First-principles data

| crystal | symmetry | system | experimental value | functional | result |
|---|---|---|---|---|---|
| AgCuGa | P-6m2, #187 | - | - | r2SCAN | electronic density of states near the Fermi level (within about 0.2 eV) 0.265 states/eV per atom; Fermi-surface average of vF 9.887 10⁵ m/s |
| ZrRuGa | Imma | - | - | PBEsol | electronic density of states near the Fermi level (within about 0.2 eV) 0.993 states/eV per atom; Hill shear modulus 67.87 GPa; Young's modulus E in the Hill approximation 180.9 GPa; direction-averaged ωp 3.732 eV; ρ × λ (directional average) 11.55 10⁻¹⁶ Ω m²; isotropic Poisson ratio (VRH) 0.333 |
| Pt5Pb | Cmmm, #65 | - | - | GAM | electronic density of states near the Fermi level (within about 0.2 eV) 1.022 states/eV per atom |
| VNiSi | C2/m | - | - | HSE03 | electronic density of states near the Fermi level (within about 0.2 eV) 0.504 states/eV per atom |
| HfInSeS | R3m | - | - | r2SCAN | electronic density of states near the Fermi level (within about 0.2 eV) 0.425 states/eV per atom; Fermi-surface average of vF 5.275 10⁵ m/s |
| V2Co3 | I4/mmm | at 4 GPa | - | AM05 | electronic density of states near the Fermi level (within about 0.2 eV) 1.003 states/eV per atom; degree of spin polarisation around EF -19.24 %; maximum local spin moment 1.047 μ_B |
| Pb4CGe3 | P-4m2, #115 | -1.5% biaxial strain in the (001) plane | - | LDA | electronic density of states near the Fermi level (within about 0.2 eV) 0.245 states/eV per atom |
| Ti6O | P-31m, #162 | +3.6% uniaxial strain along [0001], other dimensions held | - | LDA | electronic density of states near the Fermi level (within about 0.2 eV) 0.820 states/eV per atom; total energy per atom referenced to zero strain 15.95 meV per atom; longitudinal stress in uniaxial tension (+) or compression (−) 9.319 GPa |
| NiRh2 | Immm, #71 | on the lattice of IrRh2 | - | HSE12s | electronic density of states near the Fermi level (within about 0.2 eV) 0.578 states/eV per atom; degree of spin polarisation around EF -64.60 %; maximum local spin moment 1.424 μ_B |
| Zr2Si2TeSe | P4mm, #99 | -1% biaxial strain in the (110) plane | - | PBEsol | electronic density of states near the Fermi level (within about 0.2 eV) 0.094 states/eV per atom; total energy per atom referenced to zero strain 2.797 meV per atom; average in-plane stress (tensile positive) -2.309 GPa |
| TiN | P-6m2 | on the lattice of MoN | - | r2SCAN | electronic density of states near the Fermi level (within about 0.2 eV) 0.247 states/eV per atom; Fermi-surface average of vF 3.517 10⁵ m/s; degree of spin polarisation around EF 3.07 %; maximum local spin moment 0.613 μ_B |
| VRu2 | Immm, #71 | +1.6% biaxial strain in the (100) plane, other dimensions held | - | OFR2 | electronic density of states near the Fermi level (within about 0.2 eV) 1.389 states/eV per atom; Fermi-surface average of vF 3.177 10⁵ m/s; total energy per atom referenced to zero strain 12.91 meV per atom; average in-plane stress (tensile positive) 9.700 GPa |
| InGaBAlSb4 | Pm, #6 | - | - | rev-vdW-DF2 | electronic density of states near the Fermi level (within about 0.2 eV) 0.054 states/eV per atom |
| alpha-VIr | Cmmm, #65 | +2.4% uniaxial strain along [010], other dimensions held | - | r2SCAN | electronic density of states near the Fermi level (within about 0.2 eV) 0.537 states/eV per atom; Fermi-surface average of vF 2.986 10⁵ m/s; total energy per atom referenced to zero strain 10.49 meV per atom; longitudinal stress in uniaxial tension (+) or compression (−) 10.06 GPa |
| NbW4Mo | C2/m, #12 | at 2 GPa | - | LAK | electronic density of states near the Fermi level (within about 0.2 eV) 0.344 states/eV per atom |
| FeGa2Al6 | P-62m, #189 | - | - | LDA | electronic density of states near the Fermi level (within about 0.2 eV) 0.309 states/eV per atom; degree of spin polarisation around EF 8.97 %; maximum local spin moment 0.394 μ_B |
| La2AuCuGe2 | P3m1 | - | - | HSE06 | electronic density of states near the Fermi level (within about 0.2 eV) 0.265 states/eV per atom |
| Sc6RuP2 | P-62m, #189 | - | - | LDA | electronic density of states near the Fermi level (within about 0.2 eV) 1.128 states/eV per atom |
| rock-salt LaO | Fm-3m | -3% biaxial strain in the (001) plane | - | rVV10 | electronic density of states near the Fermi level (within about 0.2 eV) 0.517 states/eV per atom; Fermi-surface average of vF 6.793 10⁵ m/s; total energy per atom referenced to zero strain 31.29 meV per atom; average in-plane stress (tensile positive) -10.14 GPa |
| AlNiCu | Imma, #74 | - | - | HSE06 | electronic density of states near the Fermi level (within about 0.2 eV) 0.388 states/eV per atom |
| AuNiS2 | R-3m, #166 | - | - | r2SCAN | electronic density of states near the Fermi level (within about 0.2 eV) 0.682 states/eV per atom; Fermi-surface average of vF 3.424 10⁵ m/s; Hill shear modulus 31.67 GPa; Young's modulus E in the Hill approximation 86.06 GPa; second-order elastic constant C11 128.0 GPa; second-order elastic constant C12 54.61 GPa |
| BaNi2As2 | I4/mmm | on the lattice of BaRu2As2 | BaNi2As2 (I4/mmm): plasma energy 4.33 eV (roughly, in the basal plane, from the sum rule up to 7,500 cm⁻¹, at 300 K, by optical reflectance, on a single crystal); unstrained BaNi2As2 (I4/mmm): plasma energy 4.67 eV (single crystal, in the basal plane, 300 K, reflectance), plasma energy 4.33 eV (single crystal, in the basal plane, 300 K, reflectance) | PBEsol | electronic density of states near the Fermi level (within about 0.2 eV) 0.761 states/eV per atom; direction-averaged ωp 4.479 eV; ħω_p,ab 5.106 eV; free-carrier plasma energy in the c direction 2.834 eV; ρ × λ (directional average) 11.63 10⁻¹⁶ Ω m²; (ρλ)_ab 9.013 10⁻¹⁶ Ω m² |
| AgZrPd2 | P4/mmm, #123 | - | - | HSE06 | electronic density of states near the Fermi level (within about 0.2 eV) 0.278 states/eV per atom; Fermi-surface average of vF 6.981 10⁵ m/s |
| PbBeSnTe3 | Imm2, #44 | - | - | LDA | electronic density of states near the Fermi level (within about 0.2 eV) 0.147 states/eV per atom |